Calculated properties

compound & symmetry & system & method & result & experiment \\
\hline
Zr$_{2}$FeNi & Pmma & - & r²SCAN & ΔE$_{f}$ -0.2 eV atom⁻¹ & - \\
Cs4SiTe4 & P-43n & - & diffusion Monte Carlo on cohesion (with LDA's fixed nodes, against r2SCAN) & cohesive energy correction ΔE$_{coh}$ from diffusion quantum Monte Carlo 0.11 eV atom⁻¹ & - \\
Cs$_{10}$MoAs$_{14}$O$_{3}$SI$_{2}$ & P1 & - & r2SCAN+rVV10 & B$_{0}$ 10 GPa & - \\
KBa$_{5}$Ni$_{6}$O$_{18}$ & P$\bar{6}$2m & - & r²SCAN & density ρ 5.71 g/cm3; E$_{hull}$ (compound itself excluded from the hull) 26 meV per atom; atomization energy per atom 4.81 eV atom⁻¹; density of states at the Fermi level 0.35 per eV per atom & - \\
Fe24BP11 & P-62m & - & r2SCAN with spin-orbit coupling, self-consistent & K (self-consistent r2SCAN+SOC) 1.04 MJ/m³; E$_{MCA}$ per magnetic atom (self-consistent r2SCAN+SOC) 0.106 meV & - \\
GaMo3Se3 & P-3 & - & r2SCAN+rVV10 & shear modulus G 27 GPa; Young modulus 67 GPa & - \\
MnPdAl2 & I4/mmm & - & r²SCAN & magnetic moment per atom 0.0 Bohr magnetons per atom & - \\
La$_{14}$Cr$_{14}$O$_{39}$ & C2 & - & r2SCAN+U & site magnetic moment (max.) 2.67 μ_B; spontaneous magnetization 0.00 T; energy of the lowest non-ferromagnetic order relative to the ferromagnetic state -160 meV per magnetic atom & - \\
GeSeS$_{3}$ & Cmcm & - & r2SCAN+rVV10 & magnetic moment per atom 0.0 Bohr magnetons per atom & - \\
Y$_{2}$MnBBi & P2 & - & r2SCAN+rVV10 & density ρ 6.98 g/cm3; E$_{hull}$ (compound itself excluded from the hull) 68 meV per atom; atomization energy per atom 4.83 eV atom⁻¹; density of states at the Fermi level 0.43 per eV per atom & - \\
Pm$_{3}$Ag$_{2}$(111) & P4/mmm & - & r²SCAN & γ$_{surf}$ 1.0 J/m² & - \\
V$_{2}$O$_{3}$ (divanadium trioxide) & Ibca & - & r2SCAN+U & density ρ 4.78 g/cm3; E$_{hull}$ (compound itself excluded from the hull) -45 meV per atom & V2O3 (R-3c): density = 4.87 g/cm³ (293 K) \\
Ti$_{2}$B$_{2}$O$_{7}$ & C2/m & - & DD-r2SCANH & DD-r²SCANH E$_{g}$(min. direct) − E$_{g}$(fundamental) 0.41 eV & - \\
Na$_{4}$WSe$_{4}$S & P2$_{1}$/c & - & r2SCAN+rVV10 & magnetic moment per atom 0.0 Bohr magnetons per atom & - \\
monoclinic TlFeTe₂ (thallium iron telluride) & P2₁/c & - & r2SCAN+rVV10 & computed bandgap 0.5 eV & TlFeTe2 (phase not stated): band gap = 0.42 eV (electrical conductivity vs temperature) \\
tetragonal CrRuO₅ (chromium ruthenium oxide) & P4/n & - & HSE06+D3 & computed min. direct gap 1.74 eV; density ρ 4.94 g/cm3 & - \\
LiSr3MoO6 & C2/c & - & r²SCAN & density ρ 5.05 g/cm3; E$_{hull}$ (compound itself excluded from the hull) -6 meV per atom; atomization energy per atom 5.43 eV atom⁻¹ & - \\
Ga$_{4}$Bi$_{3}$As & P$\bar{4}$3m & - & r2SCAN+rVV10 & B$_{0}$ 50 GPa & - \\
Ca2Sb2O7 & Fd-3m & - & r²SCAN & density ρ 5.23 g/cm3; E$_{hull}$ (compound itself excluded from the hull) 27 meV per atom; atomization energy per atom 4.98 eV atom⁻¹ & - \\
RuSi$_{2}$ & P4/mmm & - & r²SCAN & cell volume per atom 14 Å3/atom & - \\
LaCo4B & P6/mmm & - & r²SCAN & density ρ 8.26 g/cm3; atomization energy per atom 4.93 eV atom⁻¹ & - \\
AgAu2BiO & P1 & - & r2SCAN+rVV10 & cell volume per atom 19 Å3/atom & - \\
Sr$_{2}$NbMoO$_{6}$ & P2$_{1}$/c & - & HSE & magnetic moment per atom 0.0 Bohr magnetons per atom & - \\
GdAlO$_{3}$ (gadolinium orthoaluminate) & R$\bar{3}$c & - & r²SCAN & cell volume per atom 10 Å3/atom & GdAlO3 (Pnma): volume = 10.38 Å³/atom (295 K, diffraction) \\
Ni$_{3}$Pd$_{13}$Te$_{2}$ & P321 & double counting: fixed, bands: r2scan, kelvin: 600 & r2SCAN+DMFT at 600 K with a fixed double counting & DMFT magnetic-ion character of the band-edge states (lesser of the two edge values, 0 if there is no gap or a broad band defines it) 0.00 % & - \\
HgAuTe$_{2}$ & P2$_{1}$/c & - & r2SCAN+rVV10 & shear modulus G 19 GPa; Young modulus 49 GPa & - \\
Sc$_{3}$GaO$_{4}$ & P2$_{1}$/m & - & r²SCAN & cell volume per atom 14 Å3/atom & - \\
YSbO$_{3}$ & Pnma & - & r²SCAN & cell volume per atom 15 Å3/atom & - \\
Y5Fe2Ni & P3m1 & double counting: fixed, bands: pbesol, kelvin: 600 & PBEsol+DMFT at 600 K with a fixed double counting, paramagnetic & PM-state E$_{gap}$ (DMFT) 0.0 eV; mass enhancement m*/m from DFT+DMFT 1.40; electronic specific heat coefficient γ per formula unit from dynamical mean-field theory 47.6 mJ/(mol K²); largest screened local moment along one axis from paramagnetic DMFT 0.80 μ_B; largest single-axis instantaneous local moment from dynamical mean-field theory 1.91 μ_B & - \\
Ba5Re3O11 & Immm & - & HSE & magnetic moment per atom 0.0 Bohr magnetons per atom & - \\
orthorhombic perovskite sodium nickel trifluoride & - & - & r²SCAN & site magnetic moment (max.) 1.69 μ_B; spontaneous magnetization 0.00 T; energy of the lowest non-ferromagnetic order relative to the ferromagnetic state -63 meV per magnetic atom & ordered moment = 2 μB (orthorhombic, for Ni, 4.2 K); NaNiF3 (phase not stated): saturation moment per atom = 0.0118 μB (in a saturating field, 77 K, weak ferromagnetic moment of canted antiferromagnet) \\
FeSb3O6 & R3c & - & r2SCAN+U+rVV10 & cell volume per atom 19 Å3/atom & - \\